DFT results

cementite-type Pd3Si / r2SCAN / ħω_p (r²SCAN): 2.79 eV / r2SCAN resistivity of a square wire of width 8 nm at 300 K: 48.1 μΩ·cm / r2SCAN electron-phonon resistivity at 77 K in the Ziman approximation: 4.24 μΩ·cm / τ_Drude (300 K, r2SCAN): 26.2 fs / relative temperature coefficient of the electron-phonon resistivity, d(ln ρ)/dT, at 300 K: 0.360 % per K / maximum-to-minimum directional resistivity ratio from the r²SCAN functional: 1.55
monoclinic SnTe5 (space group P2/m, #10) / r²SCAN+rVV10 / quadrupolar splitting (QS) of tin-119: 0.32 mm/s
ScAlCO (space group R-3m) / r2SCAN / incompressibility: 185 GPa
orthorhombic GaGd3O6 (space group Cmc21, #36) / r²SCAN, with HSE06's ε∞ / maximum phonon frequency ω_max at Γ (with NAC): 675 cm-1 / static birefringence Δn(0): 0.12
cubic Au3CsTe3 (space group Pm-3n, #223) / r2SCAN / width of the hyperbolic energy window: 0.00 eV / chroma C*: 27.7 / L*: 52 / redness (a*): 28 / b* value: 2 / lowest plasma energy ħω_p over all polarisations: 2.70 eV
monoclinic sodium antimony disulfide (space group C2/m, #12) / HSE06+D3 / atomic volume: 21.6 Å^3/atom; vs expt.: NaSbS2 (P-1): volume 23.95 Å³/atom (diffraction)
4H-lead iodide / an optimally tuned hybrid (PBE-based, with a spin-orbit correction) / calculated lowest direct band gap minus fundamental band gap from the optimally tuned hybrid: 0.00 eV
tetragonal AlCo4Fe3 (space group P4/mmm, #123) / r2SCAN / atomic volume: 11.4 Å^3/atom
tetragonal PdHf2H2 (space group I4/mmm, #139) / r2SCAN / incompressibility: 155 GPa
orthorhombic InSc3O2 (space group Pmmn, #59), (101) slab / r2SCAN / work function φ: 3.51 eV
cubic HgCs2SbBr6 (space group Fm-3m, #225) / r²SCAN+rVV10 / shear modulus: 8 GPa / Young's modulus E: 21 GPa
SrSnO2 (space group Pmmn), (001) surface / r²SCAN+rVV10 / E_vac − E_VBM: 5.28 eV
orthorhombic ZnCd2Se3 (space group Imm2, #44) / HSE06 / phonon thermal conductivity in the direction of highest conductivity at 300 K from HSE06 Boltzmann transport calculations: 6.84 W/m-K
double perovskite NbTmBa2O6 / the Hubbard-I limit (on PBEsol, with multiplets scaled to measurement) / valence of the f ion in the Hubbard-I limit: 3 / energy to transfer an electron from the valence band to the f shell (Hubbard-I): 5.5 eV
monoclinic PtPdSi2 (space group P21/m, #11), (101) slab / r2SCAN / work function φ: 4.82 eV
hexagonal GST (space group P-3m1, #164) / r²SCAN+rVV10 / ρ_calc: 6.27 g cm⁻³ / decomposition energy (negative if stable): 29 meV atom⁻¹ / crystal binding energy relative to isolated atoms: 2.99 eV per atom / density of states at the Fermi energy: 0.06 per eV per atom; vs expt.: density 6.441 g/cm³ (trigonal, X-ray density)
sulvanite copper tantalum telluride / HSE06 / calculated direct gap Eg^dir: 2.32 eV / calculated energy gap including spin-orbit interaction: 1.74 eV / ρ_calc: 6.69 g cm⁻³ / decomposition energy (negative if stable): -100 meV atom⁻¹
ZrGeTe4 (space group Cmc21) / HSE06 / calculated Eg: 0.75 eV; vs expt.: band gap 0.5 eV (photoresponse onset)
Ca3Pd2Ga2 (space group Pbcm), (111) surface / PBEsol / surface energy γ: 0.92 J/m^2
monoclinic K2Si2S5 (space group C2/c, #15) / G0W0 from r²SCAN / calculated lowest direct energy gap at the G0W0 level including spin–orbit interaction: 5.43 eV / calculated Eg,dir − Eg (G0W0+SOC): 0.00 eV
chalcopyrite copper gallium telluride (space group I-42d, #122) / r²SCAN with the gap of HSE06, with independent particles / extinction coefficient k of the film at 365 nm: 1.18 / thin-film refractive index (n) at λ = 365 nm: 3.27
InAlSeS2 (space group Cmc21) / r²SCAN+rVV10 with independent particles and HSE06's gap, where absorption reaches 1 per μm (remark: by direct transitions alone, 0.24 eV above the indirect gap) / optical absorption edge taken at α = 1 μm⁻¹: 2.78 eV
rhombohedral InGeSe (space group R-3m, #166), carriers: electrons / HSE06 / HSE06 minimum same-k energy spacing from the lowest conduction band to the next near the conduction band minimum (up to 5 eV): 0.87 eV
Ni3Cu5 (space group Cmmm) / OFR2 (remark: the magnetic order is undecided) / highest magnetic moment on any atom: 0.20 μB / magnetization: 0.00 T / absolute value of the spin polarization at EF: 0.00 % / energy of the lowest non-ferromagnetic order relative to the ferromagnetic state: -2 meV per magnetic atom